Calculated properties

## AuIn2 [Fm-3m]
PBEsol results
lattice constant a: 6.544 Å
density: 10.11 g/cm³
mean distance to the nearest neighbour: 2.834 Å
shortest distance from In to its first shell of neighbours: 2.834 Å
longest distance from In to its first shell of neighbours: 2.834 Å
expt.: a = 6.502 Å (fluorite), density 10.3 g/cm³

## wurtzite MgSe [P63mc], at 4.5 GPa
PET-OMat-S (machine-learned potential) results
mean lattice thermal conductivity at 300 K: 10.62 W/(m K)
lattice thermal conductivity across the c axis at 300 K: 9.947 W/(m K)
lattice thermal conductivity along the c axis at 300 K: 11.96 W/(m K)
mean lattice thermal conductivity at 300 K with a single isotope of each element: 11.14 W/(m K)

## TiRh3 [Pm-3m]
PET-OMAD-S (machine-learned potential) results
remark: without LO-TO splitting
highest zone-center phonon frequency: 222 cm-1

## fluorite CdF2 [Fm-3m]
LDA results
volume: 12.5 Å³/atom
expt.: volume 13.03 Å³/atom (diffraction)

## B3 beryllium telluride, (110) plane strained biaxially by +2.4%
PET-MAD-S 1.6 (machine-learned potential) results
volume: 23.5 Å³/atom

## caesium auride [Pm3̄m], (001) plane strained biaxially by -1%
PBEsol results
volume: 35.3 Å³/atom
expt.: unstrained CsAu (Pm-3m): volume 38.60 Å³/atom (293 K, diffraction)

## 2H-carborundum [P6₃mc], (0001) plane strained biaxially by -1.5%
PET-MAD-S 1.6 (machine-learned potential) results
energy relative to the unstrained cell: 8.235 meV/atom
mean in-plane stress, positive in tension: -8.712 GPa

## AlBNAs [R3m]
PBEsol results
bulk modulus: 153 GPa

## wurtzite boron monophosphide [P6₃mc]
PBE results
mean electron effective mass: 0.35 m_e
expt.: BP (zincblende, F-43m): electron mass 0.67 m_e (300 K)

## orthorhombic silicon(IV) sulfide [Ibam], (100) plane strained biaxially by -1.2%
PBE+D3(BJ) results
shear modulus (Hill average): 8.14 GPa
Young's modulus (Hill average): 21.26 GPa
energy relative to the unstrained cell: 1.846 meV/atom
mean in-plane stress, positive in tension: -0.912 GPa
Poisson's ratio (Hill average): 0.306

## silicon(IV) oxide [I4₁/amd]
MACE-MPA-0 (machine-learned potential) results
energy relative to the rutile structure: 59.75 meV/atom

## WHfCN [P3m1]
r2SCAN results
density of states within about 0.2 eV of the Fermi level: 0.372 states/eV per atom
mean Fermi velocity: 3.622 10⁵ m/s
Drude plasma energy (mean over directions): 3.652 eV
Drude plasma energy (in the basal plane): 4.384 eV
Drude plasma energy (along c): 1.254 eV
resistivity times mean free path, ρλ (mean over directions): 15.51 10⁻¹⁶ Ω m²

## CdScGe [P6₃mc]
r2SCAN results
density of states within about 0.2 eV of the Fermi level: 0.428 states/eV per atom

## MoCoAgCu [F-43m]
revPBE results
calculated band gap: 0.00 eV

## VZrB₂ [P4/mmm]
SevenNet-l3i5 (machine-learned potential) results
shear modulus (Hill average): 104.3 GPa
Young's modulus (Hill average): 257.2 GPa
elastic constant C11: 320.7 GPa
elastic constant C12: 185.3 GPa
elastic constant C13: 3.48 GPa
elastic constant C33: 423.5 GPa

## B1 lithium bromide
PBE+D3 results
volume: 20.0 Å³/atom
expt.: volume 20.81 Å³/atom (diffraction)

## ZnCd₃S₄ [P4̄m2]
PBE results
hole mass (harmonic mean over directions): 0.304 m_e

## MoCr [Pm3̄m]
WC results
density of states within about 0.4 eV of the Fermi level: 0.698 states/eV per atom

## MoNbSiC [P6̄m2]
SevenNet-0 (machine-learned potential) results
bulk modulus: 233 GPa

## molybdenum monoboride [I4₁/amd]
PET-OMAD-S (machine-learned potential) results
shear modulus (Hill average): 175.3 GPa
Young's modulus (Hill average): 435.9 GPa
elastic constant C11: 485.9 GPa
elastic constant C12: 182.0 GPa
elastic constant C13: 182.1 GPa
elastic constant C33: 480.7 GPa
expt.: Young's modulus 345 GPa (α, 298 K)

## TiMo3 [Cmmm]
PBEsol results
density: 9.062 g/cm³
mean distance to the nearest neighbour: 2.691 Å
lattice constant a: 3.131 Å
lattice constant b: 4.473 Å
lattice constant c: 8.783 Å
mean distance from the Ti site to its 8 nearest neighbours: 2.719 Å

## AuAg₃ [Fm3̄m], lattice parameters set to Li₃Au values
PBEsol results
mean distance to the nearest neighbour: 2.693 Å
mean distance from the Ag site to its 8 nearest neighbours: 2.693 Å

## B11 AgZr
r2SCAN results
resistivity from phonons at 300 K (in the basal plane): 15.41 μΩ cm
electrons' mean free path at 300 K: 8.611 nm

## Pb₄TeSe₃ [Pm3̄m]
LDA results
shear modulus (Hill average): 30.57 GPa
Young's modulus (Hill average): 77.45 GPa
energy of mixing from PbSe and PbTe in the Fm-3m structure: 26.26 meV/atom
Poisson's ratio (Hill average): 0.267
longitudinal speed of sound in a polycrystal: 3.380 km/s
transverse speed of sound in a polycrystal: 1.907 km/s